First-principles data

BaS2 (C2/c, #15)
functional: HSE06, with r²SCAN's spin-orbit correction
calculated energy gap of the photodiode's absorbing layer: 2.70 eV

antifluorite Li2Te (Fm-3m)
functional: r²SCAN
ρ: 3.40 g/cm^3
decomposition energy ΔE_d (compound minus competing phases): -254 meV/atom
cohesive energy E_c: 3.00 eV per atom
experiment: density 3.39 g/cm³ (fluorite, X-ray), cohesive energy 2.97 eV per atom (heats of formation)

Sc4SiTe3 (P63/mmc, #194)
functional: r²SCAN+rVV10
ρ: 5.08 g/cm^3
decomposition energy ΔE_d (compound minus competing phases): 12 meV/atom
cohesive energy E_c: 4.89 eV per atom
Fermi-level density of states: 0.43 per eV per atom

Ba3Te2O9 (R-3c)
functional: r²SCAN+rVV10
E_form: -2.23 eV per atom

Sc3Ni2 (R-3, #148)
functional: r²SCAN+rVV10
calculated band-gap energy: 0.00 eV

Zn2SiTe4 (I-42m)
functional: Boltzmann equation in r²SCAN
fractional contribution of intermode tunnelling to κ_ph at T = 300 K from the phonon Boltzmann equation in r2SCAN: 1.08 %
κ_L anisotropy (max/min) at 300 K from the r²SCAN phonon BTE: 1.48
300 K lattice thermal conductivity (LTC) in the lowest-κ direction from r2SCAN Boltzmann transport calculations: 4.70 W m⁻¹ K⁻¹
mean fractional phonon linewidth at T = 300 K from r²SCAN Boltzmann transport calculations: 0.96 %
orientation-averaged phonon thermal conductivity at 300 K from r²SCAN Boltzmann transport calculations: 5.44 W m⁻¹ K⁻¹
r²SCAN κ_l,avg at T = 300 K and grain size d = 20 nm: 1.36 W m⁻¹ K⁻¹

Mo2SbAs3O12 (Pm)
functional: r²SCAN
r2SCAN Boltzmann-transport lattice thermal conductivity κ_l along the best-conducting direction at 300 K: 4.75 W m⁻¹ K⁻¹

SiTe2 (Ibam, #72)
functional: r²SCAN+rVV10
E_form: -0.05 eV per atom

Sr2ZnO3 (C2/c, #15)
functional: r²SCAN
net magnetization: 0.00 Bohr magnetons per atom

Li2Cu7Ga3 (I4/mmm)
functional: r²SCAN
r2SCAN resistivity of a square wire of width 8 nm at 300 K: 15.1 μΩ cm

Sc3ZnGa3 (Cmcm, #63)
functional: phonons alone in r²SCAN, at 300 K
mean free path of conduction electrons at 300 K with the r2SCAN meta-GGA: 2.7 nm

Sc6Ru5Ag (Immm, #71)
functional: r²SCAN
ρ: 7.30 g/cm^3
decomposition energy ΔE_d (compound minus competing phases): -3 meV/atom
cohesive energy E_c: 5.44 eV per atom
Fermi-level density of states: 0.55 per eV per atom

Nb3Mo2Ru (P-3m1, #164)
functional: r²SCAN
ρ: 9.67 g/cm^3
decomposition energy ΔE_d (compound minus competing phases): 1 meV/atom
cohesive energy E_c: 6.36 eV per atom
Fermi-level density of states: 0.61 per eV per atom

chalcopyrite BeSiAs2 (I-42d)
functional: r²SCAN
mean atomic volume: 18.9 A^3/atom

La2ZnPdO6 (P21/c)
functional: r²SCAN
κ_L along a at 300 K (BTE, r2SCAN): 4.20 W m⁻¹ K⁻¹
r2SCAN lattice thermal conductivity κ_L in the b direction at 300 K from the phonon Boltzmann equation: 3.25 W m⁻¹ K⁻¹
phonon thermal conductivity along the c axis at 300 K from r2SCAN Boltzmann transport calculations: 4.28 W m⁻¹ K⁻¹
phonon mean free path at which the normalized cumulative κ_L reaches 0.5 (BTE with r2SCAN, T = 300 K): 39.4 nm
mean κ_lat at 300 K with no phonon–isotope scattering (r2SCAN phonon BTE): 3.88 W m⁻¹ K⁻¹
four-phonon scattering fraction for heat-carrying modes at 300 K from the Boltzmann transport equation with r2SCAN: 6.1 %

NiCr2S4 (C2/m, #12)
functional: r²SCAN
calculated band-gap energy: 0.44 eV

TaPt (Pmma, #51)
functional: PBEsol
resistivity of a square wire of width 8 nm at 300 K, including spin-orbit coupling: 16.2 μΩ cm

MgCo2Tc2O8 (Imm2, #44)
functional: r²SCAN+U
net magnetization: 0.00 Bohr magnetons per atom

Y3Ga5O12 garnet
functional: r²SCAN0
net magnetization: 0.00 Bohr magnetons per atom

wurtzite-kesterite Ag2ZnSiS4
functional: r²SCAN+rVV10
remark: without LO-TO splitting
highest Γ-point phonon frequency: 521 cm-1

CaBiO3 (P21/c, #14)
functional: r²SCAN+rVV10
bulk modulus: 128 GPa

Ni6SiAs (P4/mmm, #123)
functional: r²SCAN
ρ: 8.76 g/cm^3
decomposition energy ΔE_d (compound minus competing phases): 35 meV/atom
cohesive energy E_c: 4.71 eV per atom
Fermi-level density of states: 0.47 per eV per atom

MgAg3Ga (P21/c, #14)
functional: r²SCAN
ρ: 8.02 g/cm^3
decomposition energy ΔE_d (compound minus competing phases): 26 meV/atom
cohesive energy E_c: 2.71 eV per atom
Fermi-level density of states: 0.27 per eV per atom

In4SnSe4 (Pa-3, #205)
functional: r²SCAN
shear modulus: 16 GPa
modulus of elasticity: 40 GPa

V2O3 (Ibca, #73)
functional: r²SCAN+U with independent particles and r²SCAN+U's gap, where absorption reaches 1 per μm
photon energy at α = 1 × 10⁴ cm⁻¹: 1.21 eV

anti-PbCl2-type Cs2Se
functional: vdW-DF-cx
net magnetization: 0.00 Bohr magnetons per atom

Sc3Mo4 (I4/mmm, #139)
functional: PBEsol
bulk modulus: 115 GPa

Fe5Ir (Cmmm, #65)
functional: r²SCAN
mean atomic volume: 12.4 A^3/atom

RbCuBr2 (Cmcm, #63)
functional: r²SCAN+rVV10
shear modulus: 9 GPa
modulus of elasticity: 25 GPa

thiospinel MgCr2S4
functional: HSE06
calculated smallest direct band-gap energy E_g,dir: 2.86 eV

Sc6FeSb2 (P-62m, #189)
functional: r²SCAN
E_form: -0.61 eV per atom

Zr2Si (I4/mcm)
functional: PBEsol
mean atomic volume: 18.9 A^3/atom
experiment: volume 19.39 Å³/atom (diffraction)